DFT results

1T-VSe2 (P-3m1); AM05 (remark: it relaxed far from the starting structure; without LO-TO splitting); highest zone-center phonon 371 cm-1
BiAgP2Se6 (R-3); optB86b-vdW; volume 25.5 Å³/atom [expt.: volume 25.30 Å³/atom (293 K, diffraction)]
rock-salt potassium fluoride; optB88-vdW; formation energy -2.95 eV/atom [expt.: formation enthalpy -567.3 kJ/mol (298 K)]
rock-salt potassium chloride (Fm-3m); optB88-vdW; formation energy -2.23 eV/atom [expt.: formation enthalpy -436.5 kJ/mol (298 K)]
CuH (P63mc); DFT (r2SCAN); formation energy 0.12 eV/atom [expt.: formation enthalpy 5.1 kcal/mol (298 K)]
monoclinic GaTe (C2/m); rVV10; volume 31.6 Å³/atom [expt.: volume 29.94 Å³/atom (diffraction)]
UO2 (Fm-3m); r2SCAN+D3; isotropic shear modulus 88.7 GPa; isotropic Young's modulus 232 GPa; isotropic Poisson's ratio 0.309; elastic constant C11 376 GPa; elastic constant C12 117 GPa; elastic constant C13 117 GPa [expt.: shear modulus 83 GPa (isotropic average of measured elastic constants), Young's modulus 230 GPa (ceramic, 298 K, theoretically dense), Poisson's ratio 0.3 (typical ceramic), C11 390 GPa (fluorite, single crystal, 298 K), C12 121 GPa (cubic, single crystal, 298 K)]
KTiO(AsO4) (potassium titanyl arsenate) (Pna2_1); r2SCAN0; volume 14.3 Å³/atom [expt.: volume 14.43 Å³/atom (293 K, diffraction)]